Computed values

formula; space group; system; expt.; theory; remark; result
lanthanum gallium oxide LaGaO3; I4/mcm; on the lattice of LaAlO3; -; PBE; -; "mean distance to the nearest neighbour 2.034 Å; mean distance from the Ga site to its 6 nearest neighbours 1.937 Å"
SnGe4STe4; R3m; +1.5% uniaxial strain along [11-20]; -; rev-vdW-DF2; -; calculated band gap 0.46 eV
niobium tin oxide Nb2SnO6; P-3m1; -; -; PBE0@PBE; -; calculated smallest direct gap 3.246 eV
GeSi3O8; Cmmm; -; -; PBE; -; hole mass (harmonic mean over directions) 1.305 m_e
aluminum tantalum oxide AlTaO4; C2/c; -; AlTaO4 (C2/m): volume 11.73 Å³/atom (diffraction); PBEsol; -; volume 9.4 Å³ per atom
rutile VO2; P42/mnm; no spin; "VO2 (rutile, P42/mnm): a = 4.551, c = 2.851 Å (346 K); VO2 (tetragonal, P42/mnm): density 4.65 g/cm³ (theoretical density)"; PBE; -; "lattice constant a 4.615 Å; lattice constant c 2.779 Å; density 4.654 g/cm³; mean distance to the nearest neighbour 1.912 Å"
magnesium zinc oxide MgZnO2; Cm; -2% biaxial strain in the (001) plane; -; PBEsol; -; "energy relative to the unstrained cell 6.431 meV/atom; mean in-plane stress, positive in tension -4.276 GPa"
SrEu; Cmmm; +4.5% shear strain between [010] and [001]; -; PBE+D3(BJ)+U; -; "density of states within about 0.4 eV of the Fermi level 1.080 states/eV per atom; largest spin moment on one atom 6.838 μB"
Ge2SSe3; -; freestanding sheet; -; LDA; doubtful; work function 5.68 eV
potassium fluoride KF; Fm-3m; -1% uniaxial strain along [001]; -; PBE+D3(BJ); -; electron effective mass 0.55 electron masses
hcp Au; -; -; "Au (Fm-3m): longitudinal speed of sound 3.24 km/s (polycrystal, 295 K), Debye temperature 165 K (low-temperature value); Au (cubic, Fm-3m): transverse speed of sound 1.225 km/s (0 K)"; PBEsol; -; "longitudinal speed of sound in a polycrystal 3.335 km/s; transverse speed of sound in a polycrystal 1.254 km/s; elastic Debye temperature 164.7 K"
Sn2CGe; P-4m2; -; -; MACE-MPA-0 (machine-learned potential); without LO-TO splitting; highest zone-center phonon 428 cm⁻¹
intermetallic CuPt; P4/mmm; -; -; rSCAN; doubtful: it includes the strain energy of another functional's geometry; energy relative to the CuPt type structure 27.19 meV/atom
tungsten molybdenum silicide W2MoSi6; C222; -1.5% uniaxial strain along [001], other dimensions held; -; HSE06; -; calculated band gap 0.29 eV
manganese cobalt zinc antimonide Mn3Co6Zn2Sb; P-3m1; -; -; PET-OMat-S (machine-learned potential); -; elastic constant C44 70.26 GPa
tungsten hafnium sulfide W3HfS8; P-6m2; -; -; vdW-DF-cx; -; formation energy -1.11 eV per atom
magnesium cadmium zinc oxide MgCdZn2O4; Pm; -; -; mBJ; -; electron effective mass 0.36 electron masses
chalcopyrite ZnGeAs2; -; +1.5% uniaxial strain along [001]; unstrained ZnGeAs2 (I-42d): band gap 1.15 eV; PBE+D3(BJ); -; calculated band gap 0.18 eV
AlBN2; Amm2; -; -; HSE06@PBE; -; calculated smallest direct gap 4.423 eV
GeSnI4; -; freestanding sheet, +1.5% biaxial strain in its plane; -; PBE+D3(BJ); -; electron affinity 4.11 eV
cesium gold fluoride CsAuF2; R-3m; on the lattice of CsAgF2; -; PBE; doubtful; hole mass (harmonic mean over directions) 2.518 m_e
vanadium copper carbide V4Cu2C; Fd-3m; -; -; PBE; -; lattice constant a 11.02 Å
intermetallic Ni7AuIn4; P-6m2; at 8 GPa; -; PBEsol; -; density of states within about 0.4 eV of the Fermi level 0.638 states/eV per atom
HfSn2GeP4; Cm; -; -; PBE; -; mean distance from the P site to its first shell of neighbours 2.519 Å